Simulation summary

compound & space group & case & experimental value & theory & remark & volume [Å³ per atom] \\
\hline
CsCl-type SiRu & - & -0.8% biaxial strain in the (001) plane & - & PET-OMat-S (machine-learned potential) & - & 12.5 \\
orthorhombic Pb$_{7}$S$_{2}$Se$_{5}$ & #71 & - & - & PET-MAD-S 1.6 (machine-learned potential) & - & 28.8 \\
trigonal TaNbC & #156 & P3m1 order with 33% unlike pairs & - & r²SCAN & - & 14.0 \\
monoclinic ScBN$_{2}$ & #8 & - & - & rVV10 & - & 9.8 \\
trigonal NbVN$_{2}$ & #156 & +0.5% biaxial strain in the (0001) plane & - & PET-OMAD-S (machine-learned potential) & - & 9.6 \\
monoclinic Ta$_{2}$Nb$_{5}$P$_{7}$ & #12 & - & - & PBEsol & - & 15.9 \\
trigonal HfZrMoN$_{3}$ & #164 & - & - & PBEsol & - & 11.0 \\
BaCaZr2O6 & P4/mmm & - & - & r²SCAN & - & 14.4 \\
orthorhombic YSc$_{6}$InN$_{8}$ & #25 & - & - & MACE-MPA-0 (machine-learned potential) & - & 12.1 \\
orthorhombic HfSiO$_{4}$ & #65 & at 6 GPa & HfSiO4 (I41/amd) at ambient pressure: volume 10.73 Å³/atom (diffraction) & SevenNet-0 (machine-learned potential) & - & 10.1 \\
2H-GaAs & - & +1% biaxial strain in the (10-10) plane & unstrained GaAs (F-43m): volume 22.59 Å³/atom (diffraction) & MACE-MPA-0 (machine-learned potential) & - & 24.0 \\
trigonal CaAs$_{2}$O$_{6}$ & #162 & - & - & r²SCAN & - & 11.5 \\
TaNO & C2/m & - & volume 13.51 Å³/atom (diffraction) & r²SCAN & - & 13.5 \\
orthorhombic AgCuSnBi & #25 & - & - & PET-OMat-S (machine-learned potential) & - & 23.1 \\
rhombohedral Al$_{2}$H & #166 & - & - & PET-OMAD-S (machine-learned potential) & - & 11.6 \\
orthorhombic SrCrOF$_{4}$ & #43 & - & - & PBE+U & - & 13.8 \\
orthorhombic Ca$_{2}$FeF$_{6}$ & #64 & - & - & PBE+U & - & 13.5 \\
AgCu2Al3O6 & C2/m & -1.5% biaxial strain in the (001) plane & - & PBEsol & - & 10.1 \\
alpha-V$_{2}$O$_{5}$ & - & - & volume 12.65 Å³/atom (diffraction) & MACE-MPA-0 (machine-learned potential) & doubtful: it relaxed to a cell whose proportions differ from the given one's by over 8% & 14.3 \\
monoclinic Ag$_{2}$Cu$_{3}$AuSn$_{2}$ & #6 & +0.5% biaxial strain in the (001) plane & - & CHGNet 0.3.0 (machine-learned potential) & doubtful: it relaxed to a cell whose proportions differ from the given one's by over 8% & 17.4 \\
rhombohedral NaNbO$_{3}$ & #160 & - & NaNbO3 (Pbcm): volume 11.88 Å³/atom (diffraction) & r²SCAN & - & 12.5 \\
orthorhombic WTaIrPt & #25 & at 8 GPa & - & SevenNet-0 (machine-learned potential) & - & 15.5 \\
tetragonal La$_{2}$TiGaO$_{6}$ & #123 & at 5 GPa & - & PBEsol & - & 11.5 \\
CrZrF6 & Fm-3m & - & - & RPBE & - & 18.1 \\
orthorhombic K$_{4}$Pd$_{3}$AuPb$_{4}$ & #21 & - & - & PBEsol & - & 25.6 \\
orthorhombic Cr$_{2}$BiBr$_{2}$I & #25 & - & - & rev-vdW-DF2 & - & 27.3 \\
tetragonal KLaTi$_{2}$O$_{6}$ & #123 & -3% biaxial strain in the (100) plane & - & LDA & - & 11.0 \\
Fe2BiTiO6 & R3 & uniaxially strained by +0.8% along [1-100] & - & PET-OMat-S (machine-learned potential) & not the ground state & 12.2 \\
In4PAs3 & R3m & - & - & PBE & - & 28.8 \\
trigonal Ti$_{3}$W$_{3}$Al$_{2}$C$_{4}$ & #164 & -2.25% biaxial strain in the (10-10) plane & - & PBE & - & 12.0 \\
Mg3CuS4 & P-6m2 & - & - & PBE & doubtful & 21.2 \\
orthorhombic SrCaRu$_{2}$O$_{6}$ & #38 & - & - & PBEsol & - & 11.4 \\